Within r2SCAN meta-GGA, Be₃₁CrO₃₂ in No. 8 is found to have an energy of formation of -2.88 eV/atom.
Mg₃TaIr₄ in No. 229 was studied in r2SCAN meta-GGA, where its energy of formation equals -0.57 eV/atom.
Within r2SCAN+U, Ba₂Fe₆O₁₁ in No. 58 is found to have an energy of formation of -2.04 eV/atom.
Within r2SCAN meta-GGA, PbMg₁₅Nb₃₂O₉₆ in No. 5 is found to have an energy of formation of -2.96 eV/atom.
Cs₂SiS₃ in No. 12 was studied in HSE06 hybrid DFT, where its energy of formation equals -1.26 eV/atom.
Mg2NF in I41/amd was studied in r2SCAN+rVV10, where its energy of formation equals -2.06 eV/atom.
Mg₈In₇WF₄₀ in No. 5 was studied in r2SCAN meta-GGA, where its energy of formation equals -3.17 eV/atom.
BiTa₃Nb₈O₂₈F₄ in No. 65 was studied in HSE06 hybrid DFT, where its energy of formation equals -2.68 eV/atom.
LaSiO₃F in No. 190 was studied in r2SCAN meta-GGA, where its energy of formation equals -3.64 eV/atom.
Within r2SCAN+U, Mn7SiO12 in I41/acd is found to have an energy of formation of -2.23 eV/atom. In experiments on it, the formation enthalpy is -4260 kJ/mol, or -2.2076 eV/atom (braunite, 298.15 K).
Ni₂HfSi in No. 194 was studied in DFT (PBEsol), where its energy of formation equals -0.80 eV/atom.
CsDyZnTe₃ in No. 63 was studied in r2SCAN meta-GGA, where its energy of formation equals -1.32 eV/atom.
Pd₃CuGa in No. 63 was studied in r2SCAN+rVV10, where its energy of formation equals -0.45 eV/atom.
Ti₄Cu₂In₅ in No. 10 was studied in r2SCAN meta-GGA, where its energy of formation equals -0.20 eV/atom.
Within r2SCAN meta-GGA, 211 MAX phase Nb₂AlC is found to have an energy of formation of -0.60 eV/atom.
Within HSE06 hybrid DFT, La₃YSc₄O₁₂ in No. 6 is found to have an energy of formation of -3.67 eV/atom.
scheelite-type AgReO₄ was studied in r2SCAN meta-GGA, where its energy of formation equals -1.41 eV/atom. Measurements on AgReO4 (I41/a) find a formation enthalpy of -176 kcal/mol, or -1.27 eV/atom (298 K).
Sc₄Si₂N in No. 139 was studied in r2SCAN meta-GGA, where its energy of formation equals -1.11 eV/atom.
Within r2SCAN meta-GGA, Bi7GaV24O72 in C2 is found to have an energy of formation of -2.27 eV/atom.
Within HSE06+D3, Sb₂SiS₄ in No. 166 is found to have an energy of formation of -0.13 eV/atom.
Ba₂TeO₅ in No. 15 was studied in r2SCANh, where its energy of formation equals -2.26 eV/atom.
CsInTe in Pnma was studied in r2SCAN+rVV10, where its energy of formation equals -0.80 eV/atom.
Within r2SCAN+U+rVV10, Ba₁₆CaMn₇I₄₈ in No. 2 is found to have an energy of formation of -1.72 eV/atom.
Within DFT (PBEsol), antiperovskite La₃AlN is found to have an energy of formation of -0.79 eV/atom.
Mg₂CdTe₃ in No. 9 was studied in r2SCAN meta-GGA, where its energy of formation equals -0.90 eV/atom.
YZnSn in No. 194 was studied in r2SCAN meta-GGA, where its energy of formation equals -0.69 eV/atom.
Within r2SCAN+rVV10, ScAsTe in Pnma is found to have an energy of formation of -1.13 eV/atom.
Cu₁₆Zn₇CoSn₈S₃₂ in No. 82 was studied in r2SCAN meta-GGA, where its energy of formation equals -0.56 eV/atom.
Ca₅Si₃ in No. 140 was studied in r2SCAN meta-GGA, where its energy of formation equals -0.56 eV/atom. In the lab, it shows a formation enthalpy of -442 kJ/mol (give or take 0.036, at 298 K, from vapour pressures by Knudsen effusion).
Zr₂Nb₂C₃ in No. 166 was studied in r2SCAN meta-GGA, where its energy of formation equals -0.82 eV/atom.
Within r2SCAN+U, MnAlF5 in Cmcm is found to have an energy of formation of -3.47 eV/atom.
Within r2SCAN meta-GGA, Ba₃ZnSb₂O₉ in No. 194 is found to have an energy of formation of -2.32 eV/atom.